First-principles data

crystal	space group	case	measured	theory	result
LiCuMn2O4	P-1	-1.2% biaxial strain in the (001) plane	-	PET-OMat-S (machine-learned potential)	ΔE vs. the undeformed cell 2.352 meV per atom; mean in-plane stress σ_∥ (positive = tensile) -2.580 GPa
delta-GaSe	P63mc	-	GaSe (P63mc): band gap 2.3 eV (film, 3 layers, 77 K, scanning tunnelling spectroscopy)	RPBE+D3	theoretical band gap E_g 0.8 eV
InGaAs2	P3m1	at 6 GPa	-	DFT-PBE	V/N 24 A^3/atom
fcc Ni	-	-	-	CHGNet 0.3.0 (machine-learned potential)	E − E_bcc -76.98 meV per atom